Calculated properties

formula & symmetry & case & method & remark & result & experiment \\
\hline
orthorhombic Mo2Ru5Co & Amm2, orthorhombic & - & PBE & - & maximum first-shell bond length around ruthenium 2.799 Å & - \\
Ga3Al5N8 & P3m1 & P3m1 order with 25% unlike pairs & PBEsol & - & length of lattice vector a 3.138 Å; c-axis lattice parameter 20.26 Å; density 4.383 g/cc; avg. NN distance rNN 1.907 Å & - \\
rhombohedral RuCoNiPdSi8 & R3m, rhombohedral & - & r2SCAN+rVV10 & - & enthalpy of formation -0.3 eV/atom & - \\
β-GaS & - & (0001) plane strained biaxially by -1% & PBE+D3(BJ) & - & wavenumber of the lowest-lying optical phonon at the Brillouin zone centre (negative if imaginary) 22.87 cm^-1 & - \\
thortveitite-type Mn2P2O7 & C2/m, monoclinic & (100) plane strained biaxially by -0.5% & SevenNet-0 (machine-learned potential) & - & average volume per atom 12 Å3/atom & unstrained Mn2P2O7 (C2/m): volume 11.45 Å³/atom (diffraction) \\
tetragonal CdAlTlTe4 & I-4, tetragonal & - & PBE & - & enthalpy of formation -0.3 eV/atom & - \\
hexagonal RuIrGe & P63/mmc, hexagonal & - & PW91 & - & enthalpy of formation 0.0 eV/atom & - \\
KLaZr2O6 & I-42m & at 1.5 GPa & HSE06 & - & calculated band gap 5.5 eV & - \\
monoclinic Sn2CO6 & C2, monoclinic & - & r2SCAN & - & calculated band gap 2.0 eV & - \\
rhombohedral PbSi6C7 & R3m, rhombohedral & (0001) plane strained biaxially by -1% & PBEsol & - & average volume per atom 11 Å3/atom & - \\
tetragonal CdV2O4 & I41/a, tetragonal & - & PBE+U & - & magnetic moment 0.6 μB per atom & - \\
trigonal MgGeN2 & P3m1, trigonal & - & HSE06@PBE & - & calculated min. direct gap 1.496 eV & MgGeN2 (Pna21): band gap 4.28 eV (film, optical transmittance) \\
Pb3Hf2SnO9 & P4mm & - & HSE03 & - & calculated band gap 3.3 eV & - \\
tetragonal Mg4NSbI2 & I-4m2, tetragonal & - & MS2 & doubtful: it includes the strain energy of another functional's geometry & enthalpy of formation -0.5 eV/atom & - \\
Hf2GeSiO8 & Cmm2 & - & PBE & - & direction-averaged hole mass mh (harmonic mean) 2.111 m0 & - \\
cubic SrTiO3 & - & - & HSE06 & - & calculated band gap 3.4 eV & band gap 3.25 eV (perovskite, indirect) \\